Calculated properties

1. cuprous oxide (Cu₂O) [#224], uniaxially strained by +1.5% along [110]: PBEsol E(ε) − E(0) 0.063 meV atom⁻¹, uniaxial stress (+ tensile, − compressive) 0.132 GPa
2. Ga₂N₇Sc₅ [#12]: PBEsol mean distance between the gallium site and the 6 closest atoms 2.188 Å
3. SnZrO3 [R3m]: PBEsol average volume per atom 14.5 Å³ per atom
4. PbPt₆Si₂ [#174]: r2SCAN average volume per atom 16.0 Å³ per atom
5. InSeTeTl [#46]: SevenNet-l3i5 (machine-learned potential) average volume per atom 32.7 Å³ per atom
6. Rb4SnS4 [P-43m]: PBEsol average volume per atom 33.0 Å³ per atom; vs measured: Rb4SnS4 (P-43n): volume = 33.81 Å³/atom (294 K, diffraction)
7. O₂Se₂TaV [#65]: r2SCAN (remark: doubtful: it includes the strain energy of another functional's geometry) ΔHf -1.70 eV per atom
8. Li7TaO6 [R3]: HSE06@PBE calculated minimum vertical band gap 6.738 eV
9. La2O2Se [P-3m1], +1% biaxial strain in the (10-10) plane, other dimensions held: HSE06@PBE calculated energy gap 3.43 eV
10. TaNbCo6 [P4/mmm]: PBE DOS within ~0.2 eV of EF 1.016 states/eV per atom
11. YNbC2 [R-3m]: LDA ΔHf -0.53 eV per atom
12. hafnium ditelluride (HfTe₂), 2D form: WC DOS within ~0.2 eV of EF 0.300 states/eV per atom